We ran DFT (r2SCAN) on a configurationally random alloy of Gd$_{2}$Sn$_{1.5}$Ru$_{0.5}$O$_{7}$ in Fd$\bar{3}$m and found that its volume is 13 Å³/atom. When 4H-stannic sulfide is calculated with r2SCAN+rVV10, the volume is 23 Å³/atom. When Mg8ZnN6 in P63/mcm is calculated with DFT (r2SCAN), the volume is 12 Å³/atom. We ran r2SCAN+rVV10 on Ba$_{4}$RhSe in C2/m and found that its volume is 46 Å³/atom. When Sn$_{4}$O(PO$_{4}$)$_{2}$ in P2$_{1}$/c is calculated with DFT (r2SCAN), the volume is 16 Å³/atom. We ran DFT (r2SCAN) on a configurationally random alloy of La$_{0.375}$Y$_{0.625}$ScO$_{3}$ in Pnma and found that its volume is 13 Å³/atom. When yttrium orthocobaltite in Pnma is calculated with DFT (r2SCAN), the volume is 10 Å³/atom. When RbMg$_{4}$Mn$_{6}$O$_{15}$ in Im$\bar{3}$m is calculated with DFT (r2SCAN), the volume is 11 Å³/atom. We ran r2SCAN+U on a configurationally random alloy of GdV$_{0.5}$Al$_{0.5}$O$_{3}$ in Pnma and found that its volume is 11 Å³/atom. When α-divanadium pentoxide is calculated with r2SCAN+rVV10, the volume is 12 Å³/atom. As measured, V2O5 (Pmmn) has a volume of 12.80 Å³/atom (292 K, diffraction). When a random alloy of Sr1.9Ba1.1V2O8 in R-3m is calculated with DFT (r2SCAN) (remark: The cell didn't keep the structure that is given, since the atoms of one kind of site moved 0.17 Å together, so its values are those of a distorted form), the volume is 15 Å³/atom. When SrFeTeO6 in C2 is calculated with DFT (r2SCAN), the volume is 14 Å³/atom.